Computed values

1. ZrSc5C3 (Cm): r²SCAN+rVV10 heat of formation -0.66 eV/atom
2. Sc4InN5 (Immm): PET-OMAD-S (machine-learned potential) G_Hill 135.1 GPa, Young's modulus (Voigt–Reuss–Hill average) 329.8 GPa, Poisson's ratio from the Hill-averaged bulk and shear moduli 0.220, isotropic aggregate VP 8.431 km s⁻¹, speed of sound (shear waves, polycrystal) 5.050 km s⁻¹, Debye temperature derived from elastic moduli 738.5 K
3. Sb3Te2 (R-3m): LDA N(E) within ~0.2 eV of EF 0.615 states/eV per atom
4. CGeSi (C2/m): HSE06 theoretical band-gap energy 0.00 eV
5. MoRuAu (Fmm2): HSE06 N(E) within ~0.4 eV of EF 0.612 states/eV per atom
6. Ti2VMo9 (Immm): HSE06 N(E) within ~0.4 eV of EF 0.560 states/eV per atom, highest zone-center phonon frequency of the computed cell 313.9 cm^-1, formation energy referenced to the Fm-3m phases of VMo3 and TiMo3 -5.808 meV per atom
7. Mg6In2O (P4/mmm): PBEsol electron-phonon resistivity at 300 K 15.7 uOhm cm
8. Zn3MoO6 (R3): HSE06 electron effective mass m* 0.97 m0
9. SO2 (Aea2), under 1 GPa: PBE0-1/3 theoretical lowest direct bandgap 6.644 eV
10. WMo2C3 (Cm): PET-MAD-S 1.6 (machine-learned potential) heat of formation -0.20 eV/atom
11. CaV2O6 (C2/m): DD-PBE0+SOC theoretical lowest direct bandgap 5.605 eV
12. SrBi2ZrO6 (R-3): LDA average volume per atom 15.6 A^3/atom
13. HfTa3P4 (Pm-3m): HSE06 (remark: doubtful) N(E) within ~0.2 eV of EF 0.456 states/eV per atom
14. Ti2SnS3Se3 (P3m1): r²SCAN+D3(BJ) lowest zone-center optical phonon frequency (negative if imaginary) 23.28 cm^-1
15. MoAl5 (Amm2): SCAN average volume per atom 15.4 A^3/atom [measured: MoAl5 (R-3c): volume = 15.47 Å³/atom (diffraction)]
16. AlW2Ti (Imm2): HSEsol average volume per atom 15.5 A^3/atom
17. V3Mo3Al2C4 (P-3m1): PET-OMat-S (machine-learned potential) G_Hill 114.8 GPa, Young's modulus (Voigt–Reuss–Hill average) 288.9 GPa, C11 335.4 GPa, C12 102.2 GPa, C13 146.7 GPa, C33 329.4 GPa
18. Mg3BeN2O (P4/mmm): SCAN (remark: doubtful) orientationally averaged effective hole mass (harmonic average) 1.195 m0
19. GaIn3As4 (Pmn2_1): PET-OMAD-S (machine-learned potential) lowest zone-center optical phonon frequency (negative if imaginary) 38.54 cm^-1
20. RbSnSb (R3m): HSE06 theoretical band-gap energy 0.69 eV
21. rocksalt GaTe, uniaxially strained by -1% along [111]: r²SCAN lattice constant a 5.854 angstrom, D_calc 6.535 g/cm^3, mean distance to the closest neighbouring atom 2.927 angstrom, d_min(Ga–first shell) 2.927 angstrom, maximum first-shell Ga–neighbour separation r_max 2.927 angstrom, average strain perpendicular to the loading direction 0.324 % [measured: unstrained GaTe (monoclinic, C2/m): density = 5.44 g/cm³]
22. Cs2BeO2 (I4/mmm): PBEsol+D3(BJ) average volume per atom 22.7 A^3/atom
23. Fe8Co2InSn (I4/mmm): r²SCAN+rVV10 magnetic moment 2.11 μB per atom
24. SrH2CaO2BrCl (Cm): PBEsol Debye temperature derived from elastic moduli 237.7 K